Task: estimate the mBJ result for ScGaAl6N8 (space group C2/m, monoclinic).
Answer: mean electron mass 0.80 m_e

Q: What does vdW-DF-C09 give for NiCu3Al4 (space group P4/mmm) (-1.5% biaxial strain in the (110) plane)?
A: The density of states within about 0.2 eV of the Fermi level is 0.214 states/eV per atom.

Q: What does PBE+D3 give for orthorhombic ZnSiN2 (space group Pna21) (-3% uniaxial strain along [001])?
A: The volume is 10.2 Å³/atom.

In experiments on CrFe2Si (Fm-3m), a = 5.668 Å (295 K, powder X-ray diffraction).
Task: estimate the PBEsol result for full-Heusler CrFe2Si.
Answer: density 7.548 g/cm³, mean distance to the nearest neighbour 2.393 Å, lattice constant a 5.526 Å and mean distance from the Cr site to its 8 nearest neighbours 2.393 Å